DFT results

According to PET-OMat-S (machine-learned potential), orthorhombic GeTiO$_{4}$ [Cmmm] has a V/N of 10.3 Å³/atom.

As measured, RhSb3 (Im-3) has a = 9.232 Å (unfilled skutterudite, powder) and a density of 7.9 g/cm³ (skutterudite, 298 K, X-ray density). According to LDA, skutterudite rhodium triantimonide has a cell parameter a of 9.200 angstrom, a calculated density of 7.987 g cm⁻³, a mean distance to the closest neighbouring atom of 2.593 angstrom, a shortest Sb nearest-neighbour distance of 2.593 angstrom and a maximum first-shell Sb–neighbour separation r$_{max}$ of 2.959 angstrom.

According to r2SCAN, hexagonal KCdCO$_{3}$F [P$\bar{6}$m2] (remark: doubtful) has a harmonic average of the effective mass of holes over crystal directions of 5.737 m0.

According to PBE, trigonal PtCuAl$_{3}$ [P$\bar{3}$m1] has a density of states within about 0.2 eV of the Fermi energy of 0.175 states/eV per atom.

At the HSE06@PBE level, CuAu-ordered Ga$_{0.5}$Al$_{0.5}$As (-1.5% biaxial strain in the (001) plane) shows a calculated bandgap of 1.63 eV.

At the PBEsol level, tetragonal ordered Ta$_{0.5}$Nb$_{0.5}$C [P4/mmm] shows an elastic stiffness constant C$_{13}$ of 105.9 GPa, an elastic stiffness constant C$_{33}$ of 804.9 GPa and an elastic stiffness constant C$_{44}$ of 192.1 GPa.

In the lab, InGaO3 (β-Ga2O3 type, C2/m) shows a band gap of 3.3 eV (approximate). According to r²SCANh, rhombohedral InGaO$_{3}$ [R3c] has a calculated bandgap of 3.25 eV.

At the PET-OMAD-S (machine-learned potential) level, hexagonal Ti$_{3}$Nb$_{2}$Al$_{3}$ [P6$_{3}$/mcm] shows a formation enthalpy of -0.20 eV per atom.

According to PET-MAD-S 1.6 (machine-learned potential), rhombohedral ordered Hg$_{0.8}$Zn$_{0.2}$S [R3m] has a lowest optical-branch frequency at the BZ center (negative for an imaginary mode) of 19.31 cm-1.

At the r2SCAN level, MgSiAs2 [Pna21] shows an electron band mass of 0.40 m0.

According to EAM (force field), ZrMg [Pm-3m] (remark: without LO-TO splitting) has a highest Γ-point phonon frequency of 314 cm-1.

At the Stillinger-Weber (force field) level, trigonal Cd$_{6}$S$_{3}$SeTe$_{2}$ [P3m1] shows a lowest optical-branch frequency at the BZ center (negative for an imaginary mode) of 32.60 cm-1.

At the PBEsol level, TaBaSe2 [P-6m2] shows a V/N of 26.1 Å³/atom.

At the r2SCAN level, orthorhombic SbVO$_{4}$ [Cmmm] shows a magnetization M of 0.32 Bohr magnetons per atom.

According to PET-OMat-S (machine-learned potential), orthorhombic MnFe$_{2}$Co$_{3}$ [Cmmm] (remark: without LO-TO splitting) has a highest Γ-point phonon frequency of 300 cm-1.

At the PBE+D3 level, BaCuSnS4 [I4mm] shows a density of states within about 0.2 eV of the Fermi energy of 0.661 states/eV per atom.

At the HSE06@PBE level, an atomically thin sheet of MoW$_{3}$S$_{2}$Se$_{6}$ (+1.5% biaxial strain in its plane) shows a calculated bandgap of 1.86 eV.

According to PBE, rhombohedral ordered InAs$_{0.5}$Sb$_{0.5}$ [R3m] (+2% uniaxial strain along [1-100], other dimensions held) has a total energy per atom referenced to zero strain of 2.742 meV per atom and an applied uniaxial stress (σ > 0 for tension) of 1.346 GPa.

At the revTPSS level, monoclinic CaMn$_{2}$O$_{4}$ [C2/c] shows an electron band mass of 1.26 m0.

At the PBE level, an atomically thin sheet of TiSeTe (remark: doubtful) shows an electron work function of 5.02 eV.

According to vdW-DF-C09, HgZnSSe [P3m1] (+1% biaxial strain in the (11-20) plane) has a V/N of 24.4 Å³/atom.

According to PBE+U, Cd4Fe6MoO16 [C2] has a magnetization M of 0.00 Bohr magnetons per atom.

According to PBEsol, cubic Sr$_{2}$MgOsO$_{6}$ [Fm$\bar{3}$m] has a calculated density of 6.634 g cm⁻³, a mean distance to the closest neighbouring atom of 2.100 angstrom, a cell parameter a of 7.864 angstrom and a mean distance between the magnesium site and the 6 closest atoms of 2.015 angstrom.

At the PET-MAD-S 1.6 (machine-learned potential) level, tetragonal CdHgSTe [P4/mmm] shows a lowest optical-branch frequency at the BZ center (negative for an imaginary mode) of -43.19 cm-1.